[SevenNet-0 (machine-learned potential)] intermetallic CoNi₃Cu₂Sn₂ in Fmmm, at a pressure of 6 GPa (remark: without LO-TO splitting): highest-frequency Γ mode without LO–TO splitting = 268 cm^-1
[HSE06] PbSnSeTe in Pmm2 (remark: without LO-TO splitting): highest-frequency Γ mode without LO–TO splitting = 126 cm^-1
[PBEsol] Te in P3₁21, applied [0001]–[11̄00] shear of +4.5% (remark: doubtful: it relaxed to a cell whose proportions differ from the given one's by over 8%; without LO-TO splitting): highest-frequency Γ mode without LO–TO splitting = 131 cm^-1 [expt.: unstrained Te (P3121): highest zone-centre phonon = 141.2 cm⁻¹ (powder, Raman)]
[r²SCAN+rVV10] MoSnS₃Te in P3m1 (remark: without LO-TO splitting): highest-frequency Γ mode without LO–TO splitting = 386 cm^-1
[PET-OMAD-S (machine-learned potential)] Al₃Cu₂ZnZr₂Sc in Amm2 (remark: without LO-TO splitting): highest-frequency Γ mode without LO–TO splitting = 310 cm^-1
[r2SCAN] nickel platinum bromide (NiPtBr₆) in R3̄ (remark: not the ground state; without LO-TO splitting): highest-frequency Γ mode without LO–TO splitting = 214 cm^-1
[r2SCAN] CrB-type VB in Cmcm, uniaxial strain ∥ [010]: -1.6% (remark: without LO-TO splitting): highest-frequency Γ mode without LO–TO splitting = 791 cm^-1
[HSE06] Ga₅NAs₄ in I4̄ (remark: without LO-TO splitting): highest-frequency Γ mode without LO–TO splitting = 532 cm^-1
[CHGNet 0.3.0 (machine-learned potential)] niobium carbide (Nb₂C) in P3̄m1, -3.6% axial strain along [0001] at fixed cross-section (remark: without LO-TO splitting): highest-frequency Γ mode without LO–TO splitting = 361 cm^-1
[PET-OMat-S (machine-learned potential)] InGaAl2N4 in I-42m, -1.2% biaxial strain in the (001) plane (remark: without LO-TO splitting): highest-frequency Γ mode without LO–TO splitting = 659 cm^-1
[SevenNet-l3i5 (machine-learned potential)] YLaCN₂O₂ in P3m1, at a pressure of 10 GPa (remark: without LO-TO splitting): highest-frequency Γ mode without LO–TO splitting = 2249 cm^-1
[HSE06] TlAgGeCl₆ in P312 (remark: without LO-TO splitting): highest-frequency Γ mode without LO–TO splitting = 307 cm^-1
[HSE06] indium gallium aluminum nitride (InGa₃AlN₅) in R3m (remark: without LO-TO splitting): highest-frequency Γ mode without LO–TO splitting = 796 cm^-1
[PET-OMAD-S (machine-learned potential)] Ca₂NaRbAsSb in P4mm (remark: without LO-TO splitting): highest-frequency Γ mode without LO–TO splitting = 215 cm^-1
[PBEsol] intermetallic Pd₄Ag₃ in I4/mmm (remark: without LO-TO splitting): highest-frequency Γ mode without LO–TO splitting = 207 cm^-1
[r²SCAN+D3(BJ)-ATM] barium bismuth niobium oxide (Ba₂BiNbO₆) in R3̄, -2% biaxial strain parallel to (0001) (remark: without LO-TO splitting): highest-frequency Γ mode without LO–TO splitting = 782 cm^-1
[SevenNet-l3i5+D3(BJ) (machine-learned potential)] chalcopyrite SnZnN₂ in I4̄2d (remark: without LO-TO splitting): highest-frequency Γ mode without LO–TO splitting = 659 cm^-1
[MACE-MPA-0 (machine-learned potential)] cesium thallium tantalum selenide (Cs₂TlTaSe₄) in I4̄2m (remark: without LO-TO splitting): highest-frequency Γ mode without LO–TO splitting = 254 cm^-1
[PET-OMat-S (machine-learned potential)] SbBP2 in P3m1 (remark: without LO-TO splitting): highest-frequency Γ mode without LO–TO splitting = 638 cm^-1
[PBEsol] chalcopyrite MgSiAs₂, -3% biaxial strain parallel to (001) (remark: without LO-TO splitting): highest-frequency Γ mode without LO–TO splitting = 394 cm^-1
[PBEsol] RuCu5 in R32 (remark: without LO-TO splitting): highest-frequency Γ mode without LO–TO splitting = 267 cm^-1
[HSE06] ordered Al₀.₂₅In₀.₇₅N in Pm3̄m (remark: without LO-TO splitting): highest-frequency Γ mode without LO–TO splitting = 575 cm^-1
[PET-OMat-S (machine-learned potential)] intermetallic La₂ScCu in P4mm (remark: without LO-TO splitting): highest-frequency Γ mode without LO–TO splitting = 166 cm^-1
[PET-MAD-S 1.6 (machine-learned potential)] lanthanum palladium silicide (La₂PdSi₃) in Pmm2 (remark: without LO-TO splitting): highest-frequency Γ mode without LO–TO splitting = 379 cm^-1